DFT results

| crystal | space group | experiment | functional | computed least direct gap [eV] |
|---|---|---|---|---|
| BiO2 | C2/c | optical gap = 2.0 eV (at an unstated temperature) | DFT-HSE06 | 2.17 |